Computed values

According to GGA-PBEsol, RbNa2Sc3Te6 [Cm] has an isotropic aggregate V_S of 1.884 km s⁻¹ and an elastic Debye temperature θ_D of 200.8 K.
According to GGA-PBEsol, Cd5MgS4Te2 [Pmm2] has an isotropic aggregate V_S of 1.787 km s⁻¹ and an elastic Debye temperature θ_D of 199.0 K.
According to r2SCAN meta-GGA, Pd3PtS4 [Fmmm] has an isotropic aggregate V_S of 1.863 km s⁻¹ and an elastic Debye temperature θ_D of 236.2 K.
According to HSE06 hybrid DFT, BaSrGaGe [Amm2] has an isotropic aggregate V_S of 2.161 km s⁻¹ and an elastic Debye temperature θ_D of 222.3 K.
According to HSE06 hybrid DFT, BaSrAlGe [Amm2] has an isotropic aggregate V_S of 2.314 km s⁻¹ and an elastic Debye temperature θ_D of 236.1 K.
According to PET-OMat-S (machine-learned potential), Mg6TlGaN [F-43m] has an isotropic aggregate V_S of 2.514 km s⁻¹ and an elastic Debye temperature θ_D of 312.6 K.
At the DFT-LDA level, Sn2Si2CGe3 [Amm2] shows an isotropic aggregate V_S of 2.918 km s⁻¹ and an elastic Debye temperature θ_D of 352.9 K.
At the PET-OMat-S (machine-learned potential) level, Ta2Nb2Pt [Cm] shows an isotropic aggregate V_S of 2.125 km s⁻¹ and an elastic Debye temperature θ_D of 273.3 K.
At the GGA-PBEsol level, Cd5ZnS4Se2 [Pmm2] shows an isotropic aggregate V_S of 1.910 km s⁻¹ and an elastic Debye temperature θ_D of 219.6 K.
According to PBE0, CsLiCuAgBr4 [C2] has an isotropic aggregate V_S of 0.893 km s⁻¹ and an elastic Debye temperature θ_D of 91.81 K.
According to GGA-PBEsol, KLi2Bi [Pmmn] has an isotropic aggregate V_S of 1.668 km s⁻¹ and an elastic Debye temperature θ_D of 180.5 K.
At the PET-MAD-S 1.6 (machine-learned potential) level, Zr4V4Sn3Ge [I4mm] shows an isotropic aggregate V_S of 2.582 km s⁻¹ and an elastic Debye temperature θ_D of 322.2 K.
At the SevenNet-l3i5 (machine-learned potential) level, Ir6Zn3Al2Ga [Immm] shows an isotropic aggregate V_S of 1.901 km s⁻¹ and an elastic Debye temperature θ_D of 265.6 K.
According to r2SCAN meta-GGA, LaNiC2 [Amm2] has an isotropic aggregate V_S of 3.531 km s⁻¹ and an elastic Debye temperature θ_D of 485.6 K. When it is measured, the Debye temperature is 445 K (orthorhombic Amm2, calorimetric, low-temperature specific heat).
At the GGA-PBEsol level, Ba2Sn3O8 [C2/m] shows an isotropic aggregate V_S of 2.439 km s⁻¹ and an elastic Debye temperature θ_D of 323.2 K.
According to PET-OMAD-S (machine-learned potential), Mg2TiGeO6 [R3] has an isotropic aggregate V_S of 4.436 km s⁻¹ and an elastic Debye temperature θ_D of 683.3 K.
At the GGA-PBEsol level, Mg3HgSSe3 [Amm2] shows an isotropic aggregate V_S of 1.869 km s⁻¹ and an elastic Debye temperature θ_D of 211.9 K.
At the r2SCAN meta-GGA level, ordered Si0.5Ge0.5 [I212121] shows an isotropic aggregate V_S of 4.010 km s⁻¹ and an elastic Debye temperature θ_D of 475.2 K.
According to r2SCAN meta-GGA, Sr4SeTe3 [Cmmm] has an isotropic aggregate V_S of 2.263 km s⁻¹ and an elastic Debye temperature θ_D of 226.0 K.
According to GGA-PBEsol, NaLi2VS2Se2 [Cmm2] has an isotropic aggregate V_S of 1.355 km s⁻¹ and an elastic Debye temperature θ_D of 144.2 K.
At the PET-OMat-S (machine-learned potential) level, Fe6IrRh2Au3 [C2/m] shows an isotropic aggregate V_S of 2.363 km s⁻¹ and an elastic Debye temperature θ_D of 324.7 K.
At the GGA-PBEsol level, ordered PtGe0.5Si0.5 [Pmn21] shows an isotropic aggregate V_S of 2.255 km s⁻¹ and an elastic Debye temperature θ_D of 301.9 K.
According to GGA-PBEsol, SrVNiAs2 [I-4m2] has an isotropic aggregate V_S of 2.398 km s⁻¹ and an elastic Debye temperature θ_D of 299.3 K.
According to GGA-PBEsol, GaAlN2 [R3m] has an isotropic aggregate V_S of 4.867 km s⁻¹ and an elastic Debye temperature θ_D of 725.7 K.